DFT results

compound, symmetry, case, expt., theory, remark, average volume per atom [A^3/atom]
AgAsSeS, R3m, -, -, DFT-HSE06, -, 20.2
V3HfC3Si, R3m, -, -, DFT-PBEsol, -, 11.0
TaCsAs2O8, C2/m, -, -, DFT-PBEsol, -, 18.0
Pb7SSe4Te2, R-3m, uniaxially strained by -0.8% along [11-20], -, DFT-r2SCAN, -, 30.4
Fe7Co, Fm-3m, -, -, PET-OMat-S (machine-learned potential), -, 10.6
A15 RhCr3, Pm-3n, -, -, DFT-r2SCAN, -, 12.1
Sn2TiZr2Se10, P3m1, -, -, rev-vdW-DF2, -, 25.1
La2Si2O7, C2/m, at 10 GPa, La2Si2O7 (P-1) at ambient pressure: volume = 13.17 Å³/atom (diffraction), DFT-r2SCAN, -, 13.3
ZnBeSeTe, Ima2, -, -, DFT-HSE06, -, 22.7
Cu3NiTi4, Pmm2, -, -, PET-OMat-S (machine-learned potential), -, 14.1
SnC2N4, Pn-3m, -, -, SCAN+rVV10, -, 27.5
BaGeBr6, Fm-3m, -, -, SOGGA, -, 43.5
Co7Rh, Fm-3m, -, -, MACE-MPA-0 (machine-learned potential), -, 11.5
C6H2F4, P21/c, -, "volume = 11.81 Å³/atom (173 K, diffraction)", vdW-DF3-opt2, -, 10.8
Sn3CdPb2S6, C2/m, uniaxially strained by -3% along [100], -, PET-OMAD-S (machine-learned potential), -, 23.5
Cr2YGe2, I4/mmm, -, -, DFT-PBEsol, -, 16.7
L10 PtCo, -, -, volume = 13.34 Å³/atom (diffraction), PET-OMat-S (machine-learned potential), -, 13.4
RhCa8, Fm-3m, -, -, PET-OMat-S (machine-learned potential), -, 38.5
Cd2Sn2Se3Te, C2/m, at a pressure of 0.5 GPa, -, SOGGA, -, 24.8
BiCsSSe, R3m, ε_biax = -1.6% in the (0001) plane, -, DFT-r2SCAN, -, 31.8
Ba2SnTe3, C2/c, -, -, DFT-HSE06, -, 40.7
Co2AgCu2, I4mm, -, -, DFT-PBEsol, -, 12.1
Tl2NaKCl8, I-4, -, -, DFT-PBEsol, -, 28.1
RbNaO6, C2/m, -, -, DFT-r2SCAN, -, 15.0
CoB, Pnma, -, volume = 7.86 Å³/atom (diffraction), PET-OMat-S (machine-learned potential), -, 7.8
TiMnF6, P-1, -, -, DFT-r2SCAN, -, 13.8
SnGe11, C222, -, -, DFT-r2SCAN, -, 23.8
MnN, I4/mmm, -, -, DFT-r2SCAN, -, 9.2
y-Y2Si2O7, -, ε_biax = +0.5% in the (010) plane, unstrained Y2Si2O7 (P21/m): volume = 12.79 Å³/atom (diffraction), DFT-r2SCAN, -, 12.9
urea phase IV (CH4N2O), -, at a pressure of 0.5 GPa, -, HSE06+D3, doubtful: it relaxed to a cell whose proportions differ from the given one's by over 8%, 8.0
Ag5Pd4, Immm, ε_biax = +1.5% in the (100) plane, -, PET-MAD-S 1.6 (machine-learned potential), -, 16.5
Pb2Ir, Fm-3m, -, -, sX-LDA, -, 23.4